cubic CdS (space group F-43m), under 4 GPa pressure by DFT-PBEsol => unit-cell parameter a 5.724 Å, D$_{calc}$ 5.118 g cm⁻³, mean distance to the closest neighbouring atom 2.478 Å, minimum first-shell distance around Cd 2.478 Å, first-shell Cd bond distance (max.) 2.478 Å, volumetric strain -5.515 %; vs lab value: CdS (cubic, F-43m) at ambient pressure: a = 5.832 Å (300 K), density = 4.82 g/cm³
TiWZr$_2$Si$_4$ (space group Pm), [100] axis strained uniaxially by -0.8% by DFT-r2SCAN => unit-cell parameter a 5.077 Å, b-axis lattice constant 3.748 Å, cell parameter along the c axis 6.676 Å, D$_{calc}$ 6.888 g cm⁻³, mean distance to the closest neighbouring atom 2.520 Å, minimum first-shell distance around Si 2.398 Å
CaMnO3 (space group Pnma), no spin by DFT-r2SCAN => unit-cell parameter a 5.234 Å, b-axis lattice constant 7.370 Å, cell parameter along the c axis 5.219 Å, D$_{calc}$ 4.718 g cm⁻³, mean distance to the closest neighbouring atom 1.964 Å; vs lab value: CaMnO3 (orthorhombic distorted perovskite, Pnma): a = 5.279, b = 7.448, c = 5.264 Å (Pnma setting, on the paper's own axes)
AsTaO$_4$ (space group Cmmm), under 3 GPa pressure by DFT-PBEsol => unit-cell parameter a 6.695 Å, b-axis lattice constant 6.836 Å, cell parameter along the c axis 3.097 Å, D$_{calc}$ 7.493 g cm⁻³, mean distance to the closest neighbouring atom 1.996 Å, minimum first-shell distance around Ta 1.955 Å
SnPdAg$_2$ (space group Pm) by DFT-PBE => unit-cell parameter a 5.234 Å, b-axis lattice constant 4.762 Å, cell parameter along the c axis 5.872 Å, D$_{calc}$ 10.01 g cm⁻³, mean distance to the closest neighbouring atom 2.853 Å, β (conventional cell) 90.84 degrees
Ni$_6$Pt$_3$Fe$_2$Mn (space group Pmm2) by DFT-PBEsol => unit-cell parameter a 3.633 Å, b-axis lattice constant 3.637 Å, cell parameter along the c axis 10.92 Å, D$_{calc}$ 12.70 g cm⁻³, mean distance to the closest neighbouring atom 2.554 Å
ReMo$_2$HfS$_8$ (space group P3m1), [0001] axis strained uniaxially by -1.5% by PBE+D3(BJ) => unit-cell parameter a 3.258 Å, cell parameter along the c axis 23.42 Å, D$_{calc}$ 6.269 g cm⁻³, mean distance to the closest neighbouring atom 2.432 Å, minimum first-shell distance around S 2.387 Å, first-shell S bond distance (max.) 2.503 Å
HgCd$_5$Se$_6$ (space group P-3m1) by DFT-PBEsol => unit-cell parameter a 3.974 Å, cell parameter along the c axis 19.61 Å, D$_{calc}$ 7.652 g cm⁻³, mean distance to the closest neighbouring atom 2.813 Å, minimum first-shell distance around Se 2.807 Å, first-shell Se bond distance (max.) 2.847 Å
Sb$_2$SeTe$_2$ (space group C2/m) by DFT-PBEsol => unit-cell parameter a 19.83 Å, b-axis lattice constant 4.188 Å, cell parameter along the c axis 7.241 Å, D$_{calc}$ 6.442 g cm⁻³, mean distance to the closest neighbouring atom 2.893 Å, β (conventional cell) 97.97 degrees
SnGe$_2$Si$_3$N$_8$ (space group C2), ε$_{biax}$ = -0.8% in the (001) plane by DFT-r2SCAN => unit-cell parameter a 9.403 Å, b-axis lattice constant 6.734 Å, cell parameter along the c axis 6.628 Å, D$_{calc}$ 5.026 g cm⁻³, mean distance to the closest neighbouring atom 1.762 Å, minimum first-shell distance around Sn 1.972 Å
FeCo3 (space group Cmmm) by DFT-PBEsol => unit-cell parameter a 4.953 Å, b-axis lattice constant 6.975 Å, cell parameter along the c axis 2.481 Å, D$_{calc}$ 9.015 g cm⁻³, mean distance to the closest neighbouring atom 2.472 Å, minimum first-shell distance around Fe 2.472 Å
Mo$_2$W (space group P-3m1), [0001] axis strained uniaxially by -1.2% by DFT-PBEsol => unit-cell parameter a 4.455 Å, cell parameter along the c axis 2.687 Å, D$_{calc}$ 13.51 g cm⁻³, mean distance to the closest neighbouring atom 2.687 Å, minimum first-shell distance around W 2.687 Å, first-shell W bond distance (max.) 2.726 Å
MoVTiN$_3$ (space group P3m1) by DFT-PBEsol => unit-cell parameter a 2.920 Å, cell parameter along the c axis 7.471 Å, D$_{calc}$ 7.127 g cm⁻³, mean distance to the closest neighbouring atom 2.071 Å, minimum first-shell distance around V 2.015 Å, first-shell V bond distance (max.) 2.092 Å
Sn$_2$MgO$_3$, sheet by DFT (LDA) => unit-cell parameter a 5.389 Å, b-axis lattice constant 16.09 Å, mean distance to the closest neighbouring atom 2.035 Å, geometric thickness (center to center of the outermost atoms) 2.362 Å
Rh$_9$SmGd$_2$ (space group R-3m) by PBE+U => unit-cell parameter a 5.296 Å, cell parameter along the c axis 26.31 Å
CrVB$_7$C (space group Pm), ε$_{biax}$ = +1.5% in the (001) plane by DFT-PBEsol => unit-cell parameter a 4.794 Å, b-axis lattice constant 2.863 Å, cell parameter along the c axis 5.442 Å, D$_{calc}$ 4.238 g cm⁻³, mean distance to the closest neighbouring atom 1.791 Å, minimum first-shell distance around C 1.686 Å